| compound | case | method | V/N [A^3/atom] | measured |
|---|---|---|---|---|
| osbornite (titanium(III) nitride) | +1.5% biaxial strain in the (110) plane | GFN1-xTB (tight binding) | 9 | unstrained TiN (Fm-3m): volume = 9.49 Å³/atom (diffraction) |